Measurements on BiSCl (Pnma) find a formation enthalpy of -208 kJ/mol (give or take 0.023, at 298 K, from decomposition pressures). With B3LYP, we obtain for demicheleite-(Cl) (BiSCl) (remark: it relaxed far from the starting structure) an E_form of -0.68 eV per atom.

Experimentally, CsSCN (Pnma) has a formation enthalpy of -50 kcal/mol (298 K, thiocyanate). With MS2, we obtain for CsSCN (space group Pnma) an E_form of -0.47 eV per atom.

Measurements on AgIO3 (Pca21) find a formation enthalpy of -171.1 kJ/mol, or -0.3547 eV/atom (298 K). Calculations on AgIO3 (space group Pca21) with HSE06, corrected for spin-orbit coupling yield an E_form of -0.19 eV per atom.

Measurements on VN (Fm-3m) find a formation enthalpy of -52 kcal/mol (298 K). With AM05, we obtain for rocksalt VN (space group Fm3̄m) an E_form of -1.08 eV per atom.

Calculations on sodium osmium oxide (NaOsO₃) (space group Pnma) with HSEsol yield an E_form of -1.32 eV per atom.

As measured, YRh (Pm-3m) has a formation enthalpy of -152 kJ/mol, or -0.789 eV/atom. With BLYP, we obtain for B2 YRh (space group Pm-3m) an E_form of -0.97 eV per atom.

Experimentally, NaCl (Fm-3m) has a formation enthalpy of -411 kJ/mol, or -2.13 eV/atom (298 K, bomb calorimetry). With BEEF-vdW, with its ensemble's spread, we obtain for rock-salt NaCl (space group Fm-3m) an E_form of -1.98 eV per atom.

Calculations on intermetallic Au₂HfAl (space group Fm3̄m) with PBE0 yield an E_form of -0.53 eV per atom.